Q: What does DD-RSH-CAM give for AgNCO [R3m] (same cell size and shape as NaNCO)?
A: The theoretical band gap is 5.22 eV.

Q: What does HSEsol give for PdCN2 [Cmcm] (same cell size and shape as NiCN2) (remark: doubtful: a missing or small moment may come from starting with too little spin, or none)?
A: The theoretical band gap is 0.00 eV.

Q: What does PBEsol give for Ta4Mo2C3 [P3m1]?
A: The lowest zone-center optical phonon frequency (negative if imaginary) is 61.73 1/cm.

Q: What does HISS give for C5H5BrClN [Pca21] (remark: doubtful)?
A: The hole conductivity effective mass (directional harmonic mean) is 3.932 m_0.

In experiments on SnO (P4/nmm), the volume is 17.48 Å³/atom (diffraction).
Task: estimate the r²SCAN+D3(BJ) result for stannous oxide (SnO) [Pmn21].
Answer: average volume per atom 19.2 Å^3/atom

As measured, unstrained Pb3O4 (red lead, P42/mbc) has a band gap of 2.14 eV.
Task: estimate the HSE06 result for lead tetroxide (Pb3O4) [Pbam] (biaxially strained by -0.5% in the (001) plane).
Answer: theoretical band gap 2.02 eV

Task: estimate the r²SCAN result for Mg2Cd2S2SeTe [Amm2].
Answer: hole conductivity effective mass (directional harmonic mean) 0.467 m_0

Task: estimate the HSE06+D3 result for osmium tetrachloride (OsCl4) [Cmmm] (biaxially strained by +2% in the (001) plane).
Answer: theoretical band gap 2.12 eV